Q: What does PET-OMat-S+D3(BJ) (machine-learned potential) give for ordered Sc0.6In0.4N in C2/m, No. 12 (-2.25% [001] uniaxial strain)?
A: The strain energy per atom is 5.909 meV atom⁻¹ and the uniaxial tensile stress (negative in compression) is -7.145 GPa.

Task: estimate the rigid-ion Morse (force field) result for wurtzite MgO in P63mc (+1% biaxial strain in the (11-20) plane).
Answer: atomic volume 12.2 Å³/atom
Measurements on unstrained MgO (Fm-3m) find a volume of 9.35 Å³/atom (300 K, diffraction).

Q: What does PBE give for CdTiO2S in P4/mmm?
A: The calculated energy gap is 0.00 eV.

Task: estimate the PBEsol result for silver lanthanum tungstate in C2/m, No. 12 (-3% equibiaxial strain in (001), other strain components zero).
Answer: mean nearest-neighbor separation 1.910 angstrom, minimum first-shell coordination distance d_min of O 1.774 angstrom and first-shell O bond distance (max.) 2.096 angstrom

Q: What does RPBE give for ordered Cd0.5Zn0.5S in P-4m2, No. 115?
A: The atomic volume is 24.2 Å³/atom.

Task: estimate the PBE+U result for Ag2NiGeO4 in Pc, No. 7.
Answer: atomic volume 14.1 Å³/atom

Task: estimate the PBE+D3(BJ) result for ordered MoSe1.5Te0.5 in P3m1, No. 156 (-1.5% [11-20] uniaxial strain) (remark: without LO-TO splitting).
Answer: maximum zone-center phonon frequency (no LO-TO splitting) 344 cm⁻¹

Q: What does r2SCAN give for MgSnN2 in R3m?
A: The lowest Γ-point phonon frequency excluding acoustic modes (imaginary reported as negative) is 133.3 cm⁻¹.

Task: estimate the PBE result for L12 Fe3Ga (-0.8% [001] uniaxial strain).
Answer: density 8.068 g cm⁻³, mean nearest-neighbor separation 2.580 angstrom, minimum first-shell coordination distance d_min of Ga 2.580 angstrom, first-shell Ga bond distance (max.) 2.595 angstrom and mean ε_trans 0.371 %

Q: What does PBE0@PBE give for inverse spinel magnesium gallate in Imma, No. 74?
A: The calculated energy gap is 5.16 eV.

Q: What does rev-vdW-DF2 give for ordered Ge0.5Si0.5C in P-6m2, No. 187 (remark: without LO-TO splitting)?
A: The maximum zone-center phonon frequency (no LO-TO splitting) is 913 cm⁻¹.

Q: What does mBJ give for CaZn2S2Se in P3m1?
A: The effective mass of electrons is 0.28 m0.

Q: What does rev-vdW-DF2 give for NbReTe4 in P-6m2?
A: The lattice constant a is 3.652 angstrom, the cell length c is 13.45 angstrom, the density is 8.441 g cm⁻³ and the mean nearest-neighbor separation is 2.754 angstrom.

Task: estimate the PET-MAD-S 1.6 (machine-learned potential) result for silicon carbide in P-6m2, No. 187.
Answer: relative energy E_rel (reference: Pm structure) 410.7 meV atom⁻¹

Q: What does PET-MAD-S 1.6 (machine-learned potential) give for aluminum chloride (Al4Cl7) in R-3m, No. 166 (at 4 gigapascals)?
A: The atomic volume is 23.2 Å³/atom.

Task: estimate the PBEsol result for TaSnS2 in P63/mmc.
Answer: atomic volume 20.4 Å³/atom
In the lab, it shows a volume of 20.49 Å³/atom (diffraction).

Task: estimate the PBEsol result for niobium molybdenum chromium nitride (NbMo2CrN4) in P2/m, No. 10 (uniaxial strain ∥ [100]: +2.25%, transverse dimensions constant) (remark: doubtful).
Answer: N(E) within ~0.2 eV of EF 0.516 states/eV per atom and highest spin magnetic moment among all atomic sites 0.585 μB

Task: estimate the PBE result for L12 Pt3Sn.
Answer: C44 67.67 GPa, Poisson's ratio from the Hill-averaged bulk and shear moduli 0.363, longitudinal wave velocity of the polycrystalline aggregate 3.997 km s⁻¹, transverse elastic wave velocity in the polycrystal 1.851 km s⁻¹ and Debye characteristic temperature from elastic data 242.7 K

Task: estimate the PBE result for a two-dimensional structure of ordered In0.5Ga0.5S0.5Se0.5 (uniaxial strain εyy = +4.8%, y in-plane and ⊥ shortest lattice vector).
Answer: strain energy per atom 10.98 meV atom⁻¹ and uniaxial stress as force per unit width (positive for tension) 2.381 N/m

Task: estimate the PET-OMat-S (machine-learned potential) result for MoNbCo6 intermetallic in P-6m2, No. 187.
Answer: E_form -0.12 eV/atom

Task: estimate the AM05 result for cubic barium stannate.
Answer: compression modulus 131 GPa
When it is measured, the bulk modulus is 145.87 GPa (cubic, ceramic, 298 K, about 95% dense, derived from measured E and G).

Task: estimate the PBE result for Au2PdAg intermetallic in F-43m, No. 216 (remark: doubtful: the cell is unstable against strain in DFT).
Answer: C11 114.8 GPa, C12 138.6 GPa and C44 73.86 GPa

Q: What does HSE06@PBE give for ordered In0.5Al0.5Sb in R3m, No. 160 (at 2 gigapascals)?
A: The calculated energy gap is 1.08 eV.

Q: What does GFN1-xTB (tight binding) give for lead cadmium telluride (Pb3CdTe4) in Imma, No. 74 ((100) plane strained biaxially by -1.6%)?
A: The atomic volume is 28.9 Å³/atom.